Calculated properties

## MgZn5Se6 (P3m1)
r²SCAN results
formation energy: -0.94 eV per atom

## cubic ZnMg$_{3}$Li$_{4}$As$_{4}$ (P$\bar{4}$3m)
SCAN results
hole conductivity effective mass (directional harmonic mean): 0.278 m_0
mixing enthalpy with respect to F$\bar{4}$3m LiMgAs and F$\bar{4}$3m LiZnAs: 12.40 meV per atom

## cubic PbMn (P2$_{1}$3)
PET-OMat-S (machine-learned potential) results
volume: 21.4 Å3/atom

## Zr3SSeTe4 (P3m1), +1% biaxial strain parallel to (0001)
rVV10 results
volume: 29.5 Å3/atom

## cubic ZrAg$_{3}$NaSe$_{4}$ (P$\bar{4}$3m), -1% biaxial strain in the (111) plane
PET-OMAD-S (machine-learned potential) results
volume: 26.7 Å3/atom

## triclinic Ga$_{4}$Pb$_{3}$CaO$_{10}$ (P1)
r²SCAN results
one-third of the trace of the high-frequency dielectric tensor: 4.987
long-wavelength refractive index n$_{∞}$ averaged over polarisation directions: 2.233

## tetragonal YNbO4 (I41/a), +0.75% uniaxial strain along [001]
DD-RSH-CAM+SOC results
theoretical band-gap energy: 6.78 eV
measured: unstrained YNbO4 (monoclinic fergusonite, C2/c): band gap 4.55 eV (powder, UV-vis diffuse reflectance)

## Rb2CaMgAs2 (P-4m2), on the lattice of Rb2CaMgSb2
HSE06 results
theoretical band-gap energy: 1.13 eV

## monoclinic Ag$_{2}$B$_{2}$STe$_{2}$Se (C2)
PBEsol results
lowest zone-center optical phonon frequency (negative if imaginary): 27.82 1/cm

## monoclinic Hg$_{3}$K$_{6}$O (C2/m)
HSE03 results
DOS near E$_{F}$ (about ±0.2 eV): 0.467 states/eV per atom

## hexagonal In$_{3}$Cu$_{2}$Sc (P6/mmm)
r²SCAN results
lowest zone-center optical phonon frequency (negative if imaginary): -58.78 1/cm

## SrLiCu2 (R-3m)
HSE06 results
remark: doubtful
DOS near E$_{F}$ (about ±0.2 eV): 0.271 states/eV per atom